DFT results

orthorhombic ordered Hf$_{0.5}$Ti$_{1.5}$N [Amm2, #38], (031) face by GGA-PBEsol => γ$_{surf}$ 2.41 J/m2
alpha-Ga2O3 [R-3c], (01-15) surface by r²SCAN+U => γ$_{surf}$ 1.56 J/m2
tetragonal LiGaS$_2$ (lithium thiogallate) [I$\bar{4}$2d, #122] by HSE => computed bandgap energy 4.27 eV [expt.: LiGaS2 (orthorhombic Pna21): band gap 4.15 eV (single crystal, optical absorption)]
orthorhombic Au$_3$GeLa$_2$ [Fmmm, #69], (102) face by r²SCAN => electron work function 3.47 eV
orthorhombic BrCdHgSb [Pmma, #51] by HSE => computed smallest direct gap 1.87 eV, computed fundamental gap including spin–orbit effects 1.58 eV
FeGeSi30 [P1] by r²SCAN => shear modulus μ 64 GPa, E-modulus 156 GPa
monoclinic AsS$_2$ [C2, #5], (001) face by r²SCAN+rVV10 => γ$_{surf}$ 0.16 J/m2
ZnMoTeO6 [P21212] by r²SCAN+rVV10 => ΔE$_f$ -1.71 eV atom⁻¹
monoclinic Na$_2$Ti$_3$O$_7$ (sodium trititanate) [P2$_1$/m, #11] by GGA-PBEsol => computed smallest direct gap 3.16 eV [expt.: optical gap 3.7 eV (pristine, undoped, UV-vis diffuse reflectance)]
monoclinic Dy$_2$Se$_6$Tb$_3$ [C2/m, #12] by r²SCAN+rVV10 => average volume per atom 25.2 Å^3/atom
monoclinic Cr$_3$Fe$_3$Li$_4$O$_{16}$Sb$_2$ [Cm, #8] by r²SCAN+U => ΔE$_f$ -2.05 eV atom⁻¹
AgZnInTe3 [I-42d] by r²SCAN+rVV10 => ΔE$_f$ -0.39 eV atom⁻¹
orthorhombic Ge$_2$RuSc [Pbam, #55] by r²SCAN => net spin moment 0.00 μ_B/atom
tetragonal As$_2$Ni$_2$Sr [I4/mmm, #139], (102) face, non-spin-polarized by r²SCAN+rVV10 => γ$_{surf}$ 0.91 J/m2
orthorhombic AlC$_2$Zr$_4$ [Cmcm, #63] by GGA-PBEsol => density 6.05 g/cm^3, energy relative to the most stable decomposition products 60 meV/atom, density of states at the Fermi level 0.52 per eV per atom
tetragonal FeGaMgO$_4$ [P4$_1$22, #91] by r²SCAN+U => ΔE$_f$ -2.29 eV atom⁻¹